Computed values

N12 run on C [Fd3̄m], under +2.25% shear between [001] and [110] (remark: without LO-TO splitting) finished: highest Γ-point phonon frequency = 1321 cm^-1; vs expt.: unstrained C (diamond, Fd-3m): highest zone-centre phonon 1332 cm⁻¹ (single crystal, Raman)
LDA+SOC run on In4Sb3Bi [P-43m], +4.5% biaxial strain in the (001) plane (remark: without LO-TO splitting) finished: highest Γ-point phonon frequency = 163 cm^-1
SevenNet-0+D3(BJ) (machine-learned potential) run on Br [Fmmm], at 2 GPa (remark: doubtful: it relaxed to a cell whose proportions differ from the given one's by over 8%; without LO-TO splitting) finished: highest Γ-point phonon frequency = 300 cm^-1; vs expt.: Br (Cmce) at ambient pressure: highest zone-centre phonon 302 cm⁻¹ (Raman spectroscopy)
DFT (r2SCAN) run on Cd2In2O5 [R3m] (remark: without LO-TO splitting) finished: highest Γ-point phonon frequency = 593 cm^-1
HISS+SOC run on Cu2 Ge1 S3 Te1 Zn1 [Cm] (remark: without LO-TO splitting) finished: highest Γ-point phonon frequency = 388 cm^-1
PET-OMAD-S+D3(BJ) (machine-learned potential) run on Be1 S5 Zn4 [I4̄m2], +2.4% (001) biaxial strain, out-of-plane dimension fixed (remark: without LO-TO splitting) finished: highest Γ-point phonon frequency = 548 cm^-1
DFT (LDA) run on Sn3Pb2Si3 [Amm2], at 1 GPa (remark: without LO-TO splitting) finished: highest Γ-point phonon frequency = 408 cm^-1
DFT-PBEsol run on ordered In₁.₅Ga₀.₅NAs [Amm2] (remark: without LO-TO splitting) finished: highest Γ-point phonon frequency = 454 cm^-1
hybrid DFT (HSE06) run on MoNi3 [R-3m] (remark: doubtful: the cell isn't fully relaxed; without LO-TO splitting) finished: highest Γ-point phonon frequency = 255 cm^-1
CHGNet 0.3.0 (machine-learned potential) run on Cd2SSe [I41/amd], +0.75% biaxial strain in the (001) plane (remark: without LO-TO splitting) finished: highest Γ-point phonon frequency = 165 cm^-1
r²SCAN+D3(BJ) run on Hf1 I6 Li2 [P3̄1m] (remark: without LO-TO splitting) finished: highest Γ-point phonon frequency = 243 cm^-1
PET-OMat-S (machine-learned potential) run on Al1 Cu1 Ni1 Sr1 [R3m] (remark: without LO-TO splitting) finished: highest Γ-point phonon frequency = 335 cm^-1
hybrid DFT (HSE06) run on Al1 C1 Lu3 [Pm3̄m], in the unit cell of Y₃AlC (remark: without LO-TO splitting) finished: highest Γ-point phonon frequency = 367 cm^-1
DFT (r2SCAN) run on K2NiF4-type Rb2ZnF4 [I4/mmm] (remark: without LO-TO splitting) finished: highest Γ-point phonon frequency = 371 cm^-1
hybrid DFT (HSE06) run on ordered BeSn₀.₅Si₀.₅As₂ [I4̄], under biaxial strain of +0.8% in the (110) plane (remark: without LO-TO splitting) finished: highest Γ-point phonon frequency = 548 cm^-1
DFT (r2SCAN) run on Au1 C2 K1 [P4₂/mmc] (remark: without LO-TO splitting) finished: highest Γ-point phonon frequency = 2049 cm^-1; vs expt.: Au1 C2 K1 (P4/mmm): highest zone-centre phonon 1997 cm⁻¹ (powder, Raman)